At the HSE06 hybrid DFT level, Mo2P3 in P-6m2, #187 shows an electronic DOS in a window of about ±0.2 eV centered on the Fermi energy of 0.157 states/eV per atom. At the r2SCAN meta-GGA level, KCsGeCl6 in F-43m, #216 shows a mass density of 2.958 g/cc, a mean nearest-neighbour (NN) spacing of 2.593 angstrom, a lattice parameter a of 10.09 angstrom, a mean interatomic distance between potassium and its 12 nearest neighbouring atoms of 3.573 angstrom and a mean interatomic distance between cesium and its 12 nearest neighbouring atoms of 3.573 angstrom. According to r2SCAN+rVV10+SOC, Ga3N2As in P3m1, #156 ((10-10)-plane biaxial strain: -1%) has a volume per atom of 14.3 Å³/atom. According to DFT (PBEsol), AlLuCdSe3Te in P1, #1 (remark: without LO-TO splitting) has a top zone-centre optical mode of 359 cm⁻¹. According to r2SCAN+D3(BJ), GaPSe4 in P-42c, #112 has a wavenumber of the lowest-lying optical phonon at the Brillouin zone centre (negative if imaginary) of 46.00 cm⁻¹. According to r2SCAN+SOC, LuY3B4 in Cm, #8 ((001)-plane biaxial strain: -1.6%) has an electronic DOS in a window of about ±0.2 eV centered on the Fermi energy of 0.580 states/eV per atom. At the DFT (PBEsol) level, TiSiO4 in I-4 shows a volume per atom of 20.5 Å³/atom. At the DFT-LDA level, Te in R-3 (at 0.5 GPa) (remark: without LO-TO splitting) shows a top zone-centre optical mode of 126 cm⁻¹. When Te (trigonal, P3121) at ambient pressure is measured, the highest zone-centre phonon is 140 cm⁻¹ (300 K, Raman scattering). According to PET-OMAD-S (machine-learned potential), GaPS2TeSe in P1, #1 has a ΔH_f of -0.26 eV per atom. According to vdW-DF2, LuLiS2 in R-3m, #166 has an elastic stiffness constant C13 of 20.10 GPa, an elastic stiffness constant C33 of 80.49 GPa, an elastic stiffness constant C44 of 19.48 GPa, a Poisson's ratio ν_H in the Hill approximation of 0.247, a polycrystalline P-wave velocity of 4.255 km s⁻¹ and a polycrystalline shear wave velocity of 2.466 km s⁻¹. At the r2SCAN meta-GGA level, RbBaAs in P4/nmm shows a volume per atom of 43.9 Å³/atom. At the HSE06 hybrid DFT level, InCu2BTe4 in I-4, #82 shows a volume per atom of 26.0 Å³/atom. According to HSE06 hybrid DFT, InCu6Li in P-6m2, #187 has a wavenumber of the lowest-lying optical phonon at the Brillouin zone centre (negative if imaginary) of 80.45 cm⁻¹. According to r2SCAN meta-GGA, ZnV2N in P6_3/mmc, #194 (constrained to the Ti2ZnN lattice) has a mean nearest-neighbour (NN) spacing of 2.235 angstrom and an average V-site bond length (3 nearest neighbors) of 2.022 angstrom. At the HSE06+D3(BJ) level, SbAsTeSe2 in Cm shows a calculated band gap E_g of 0.76 eV. At the DFT (PBEsol) level, CaCd2Sb2 in P-3m1 (at 2 GPa) shows a calculated band gap E_g of 0.23 eV. According to HSE06 hybrid DFT, CrMo2VO6 in R3, #146 (at 8 GPa) has an electronic DOS in a window of about ±0.2 eV centered on the Fermi energy of 0.265 states/eV per atom. At the r2SCAN+rVV10 level, Hf3Ru2Ni in P4/mmm shows an electronic DOS in a window of about ±0.2 eV centered on the Fermi energy of 0.640 states/eV per atom. According to r2SCAN meta-GGA, Al5Ga2As2Sb5 in R3m, #160 (under uniaxial strain of +2.4% in the [0001] direction, other dimensions fixed) (remark: without LO-TO splitting) has a top zone-centre optical mode of 347 cm⁻¹. At the HSE06 hybrid DFT level, AlGaHf in P-6m2, #187 (remark: doubtful: it includes the strain energy of another functional's geometry) shows a ΔH_f of -0.37 eV per atom. According to HSE06 hybrid DFT, GeSe in Cmcm, #63 has an electronic DOS in a window of about ±0.2 eV centered on the Fermi energy of 0.033 states/eV per atom. According to PET-MAD-S 1.6+D3(BJ) (machine-learned potential), Ba2ZrSnO6 in Fm-3m (at 6 GPa) has a volume per atom of 13.9 Å³/atom. At the N12 level, Be2Si2P3Bi in C2, #5 shows a polycrystalline shear wave velocity of 3.841 km s⁻¹ and a Debye temperature Θ_D from the average sound velocity of 481.9 K. According to PET-MAD-S 1.6 (machine-learned potential), NiAs-type TiS (-1.2% [1-100] uniaxial strain) has a wavenumber of the lowest-lying optical phonon at the Brillouin zone centre (negative if imaginary) of 219.3 cm⁻¹.